Calculated properties

N2NbZr (space group P-6m2), +4.5% axial strain in the [11-20] direction; DFT-PBE; calculated energy gap 0.00 eV
Ga2AlP2Sb (space group P3m1); DFT (LDA); mean atomic volume 22.4 Å3/atom
Pb2SSe5Sn4 (space group Cm); HSE06@PBE (remark: doubtful: the step to a band edge, which was taken from another method's bands, may not hold here); calculated direct gap Eg,dir 0.277 eV
Zr2PtNiGe2 (space group P-4m2); SevenNet-l3i5+D3(BJ) (machine-learned potential); formation energy from the elements -0.88 eV atom⁻¹
SnSi2 (space group P3m1); CHGNet 0.3.0 (machine-learned potential); elastic stiffness constant C44 10.44 GPa; ν_VRH 0.376; HV (empirical estimate) 2.625 GPa; longitudinal acoustic velocity (polycrystalline average) 4.782 km s⁻¹; transverse elastic wave velocity in the polycrystal 2.129 km s⁻¹; Debye temperature ΘD from the average sound velocity 243.8 K
Co4GaMn2Pb (space group R-3m); MACE-MPA-0 (machine-learned potential); modulus of rigidity (Hill average) 69.93 GPa; Young's modulus (Voigt–Reuss–Hill average) 182.7 GPa; elastic stiffness constant C11 286.0 GPa; elastic stiffness constant C12 103.9 GPa; elastic stiffness constant C13 90.06 GPa; elastic stiffness constant C33 275.3 GPa
MnGa2S4 (space group I-4); DFT-PBE; largest on-site spin moment 4.118 Bohr magnetons
Hf5ZrC2N4 (space group P-3m1); MACE-MPA-0 (machine-learned potential); lowest ω_opt(Γ) (< 0 if imaginary) 66.07 1/cm
Ni7Pd (space group Fm-3m); DFT-PBEsol; lowest ω_opt(Γ) (< 0 if imaginary) 126.4 1/cm
C2La6SnZn (space group P4/mmm); DFT-PBEsol; theoretical density 6.404 g/cm³; average nearest-neighbour interatomic distance 2.773 Å; unit-cell edge length a 5.133 Å; c lattice constant 10.25 Å; average Sn-site bond length (12 nearest neighbors) 3.646 Å
HgMgTe3Zn (space group Pm); AM05; calculated energy gap 0.70 eV
CGe2O6 (space group C2); WC; electron effective mass 0.56 m₀
51R-silicon carbide (space group R3m), biaxially strained by +0.8% in the (0001) plane; DFT-PBE; calculated energy gap 1.97 eV; vs experiment: unstrained SiC (3C): band gap 2.3 eV (indirect; same value listed for 0 K and room temperature)
AuCu3-type LaPb3; DFT-PBEsol; D(E) averaged from about 0.2 eV below to about 0.2 eV above EF 0.664 states/eV per atom
cubic scandium nitride, biaxially strained by +3.6% in the (001) plane; LAK; strain energy 33.20 meV per atom; half-trace of the in-plane stress tensor (compression negative) 12.73 GPa
scandium oxide (space group R-3); DFT-PBEsol; theoretical density 3.775 g/cm³; average nearest-neighbour interatomic distance 2.051 Å; unit-cell edge length a 5.360 Å; c lattice constant 14.63 Å; average Sc-site bond length (6 nearest neighbors) 2.121 Å; vs experiment: Sc2O3 (Ia-3): density 3.8 g/cm³
AlCu6Ge (space group Pmm2), biaxially strained by +1% in the (100) plane; DFT-PBEsol; calculated energy gap 0.00 eV
AsO6PbSb (space group P-31c); HSE06@PBE; calculated energy gap 3.22 eV
AgBr2K (space group P-3m1), biaxially strained by +1.5% in the (0001) plane; DFT-PBEsol; lowest ω_opt(Γ) (< 0 if imaginary) 59.30 1/cm; ⟨ε∞⟩ 3.823; mean long-wavelength refractive index 1.955; birefringence Δn (ne − no) -0.112
Cu2InGaO4 (space group C2/m); DFT-PBEsol; mean atomic volume 12.3 Å3/atom
rutile zinc fluoride; DFT-PBE (remark: doubtful); mean atomic volume 12.2 Å3/atom; vs experiment: volume 11.55 Å³/atom (diffraction)
BiSbTe3 (space group P2/m); PBE+D3(BJ); formation energy from the elements -0.17 eV atom⁻¹
Hg2SSe (space group P-4m2); PET-OMat-S+D3(BJ) (machine-learned potential); mean atomic volume 27.7 Å3/atom
rock-salt YSe (space group Fm-3m), at 1 GPa; DFT-PBEsol; mean atomic volume 22.8 Å3/atom; vs experiment: YSe (Fm-3m) at ambient pressure: volume 23.76 Å³/atom (diffraction)